At the DFT-r2SCAN level, the (100) facet of AgSrGe3 (I4mm) (9.1 Å film) (remark: doubtful) shows a DOS near E_F (about ±0.2 eV) of 0.257 states/eV per atom.

According to DFT-r2SCAN, the (100) facet of ZnCuSrGe2 (P4/nmm) (8.6 Å film) has an avg. NN distance r_NN of 2.628 Å, a geometric slab thickness excluding atomic radii of 6.786 Å and a shortest interatomic distance of 2.383 Å.

At the DFT-r2SCAN level, a neutral Pd-on-As antisite (site 2 of 3) in Pd3MnCa2As4 (P-4m2) (30-atom cell, from the pure elements) shows a formation enthalpy of 0.30 eV.

At the DFT-r2SCAN level, a neutral Zn-on-Zr antisite in Zn4MoZr (F-43m) (24-atom cell) shows a DOS near E_F (about ±0.4 eV) of 0.650 states/eV per atom.

At the HSE06+D3 level, InGaAl4Se6 (Cm) shows a mass per unit volume of 4.015 g/cc, an avg. NN distance r_NN of 2.449 Å, a lattice parameter along the a axis of 17.52 Å, a unit-cell parameter b of 3.770 Å, a c of 9.978 Å and a conventional-cell β of 105.9 deg.

According to HSE12, the (010) surface of Pd3Te2 (Ibam) (10.9 Å film) (remark: doubtful: it includes the strain energy of another functional's geometry) has a surface energy per unit area of 0.38 J/m^2.

At the DFT-r2SCAN level, neutral interstitial H in AlGa4CuO8 (F-43m) (28-atom cell, from the pure elements) (remark: doubtful: a missing or small moment may come from starting with too little spin, or none) shows a formation enthalpy of 1.58 eV.

According to DFT-HSE06, TiBaS4 (C2/c) has a ΔH_f of -1.48 eV atom⁻¹.

According to r2SCAN+SOC, the (110) surface of V2AuS4 (Imm2) (9.2 Å film) has a DOS near E_F (about ±0.2 eV) of 0.356 states/eV per atom.

At the MS-B86bl level, the (111) facet of L12-ordered Cu3Ag (4.3 Å film) (remark: doubtful: it includes the strain energy of another functional's geometry) shows a surface energy per unit area of 1.18 J/m^2.

According to PET-MAD-S 1.6+D3(BJ) (machine-learned potential), GaCaLiF6 (P312) (remark: without LO-TO splitting) has a highest Γ-point phonon frequency of 553 1/cm.

According to r2SCANh, a Lu-for-Y substitution (6-fold site) in CoY7I12 (R-3) (7.14% Lu) has a calculated widest DOS gap near the Fermi level E_F of 0.924 eV and a calculated HOMO-LUMO energy gap ΔE_HL of 0.924 eV.

At the r2SCAN+D3(BJ) level, a two-dimensional (2D) nanosheet of Pt2SnTaSe8 (Pm) (1 layer) shows a work function of 5.07 eV.

At the MACE-MPA-0 (machine-learned potential) level, the (110) surface of NiSbTe (P213) (8.9 Å film) shows a surface energy per unit area of 0.58 J/m^2.

At the r2SCAN-L level, K3Cs3As2 (R-3m) shows a calculated band-gap energy of 0.00 eV.

According to r2SCAN+rVV10, a Mo-for-Fe substitution in Fe4MnSc (F-43m) (6.25% Mo) (remark: doubtful) has a DOS near E_F (about ±0.4 eV) of 0.915 states/eV per atom, a spin polarization near E_F of -44.37 %, a net μ_spin per cell of 45.39 Bohr magnetons and a largest on-site spin moment of 3.768 Bohr magnetons.

When CoTiO3 (R-3) is measured, the ordered moment is 3.08 μB (ilmenite, for Co, 1.5 K, neutron powder diffraction). According to revTPSS, CoTiO3 (R-3) has a largest on-site spin moment of 2.570 Bohr magnetons.

At the DFT (LDA) level, the (11-20) facet of AlCrTi4N2 (P-6m2) (5.9 Å film) (remark: doubtful) shows a DOS near E_F (about ±0.2 eV) of 0.784 states/eV per atom, a spin polarization near E_F of -13.11 % and a largest on-site spin moment of 2.957 Bohr magnetons.

According to HISS, In3Rh2La2 (C2/m) has a DOS near E_F (about ±0.4 eV) of 0.498 states/eV per atom.

At the DFT-PBEsol level, a Cu-for-Si substitution in spinel Mg2SiO4 (1 in 8) shows a ΔE_sub of 9.83 eV.

According to PBEsol0, PtTiZrHfS8 (P2/m) (remark: doubtful: it includes the strain energy of another functional's geometry) has a mixing energy relative to Zr2TiPtS8 and Hf2TiPtS8 in the P2/m structure of 0.188 meV atom⁻¹.

According to DFT-r2SCAN, a (100) thin film of PdTa8 (about 10 Å thick, with Ti for the outermost Ta) has a DOS near E_F (about ±0.2 eV) of 0.978 states/eV per atom and a spin polarization near E_F of 11.06 %.

According to DFT-PBEsol, a P-for-S substitution (next to 2 Nb and 1 W) in a sheet of SnWNbS6 (1 in 30) has a work function of 5.82 eV.

At the DFT-r2SCAN level, a Cr-for-Mg substitution in geikielite (TiMgO3) (R-3) (1 in 14) shows a lattice parameter along the a axis of 5.053 Å, a c of 13.86 Å, an average bond length at the dopant site (6 nearest neighbors) of 2.038 Å and a relative change in volume per atom of -0.133 %.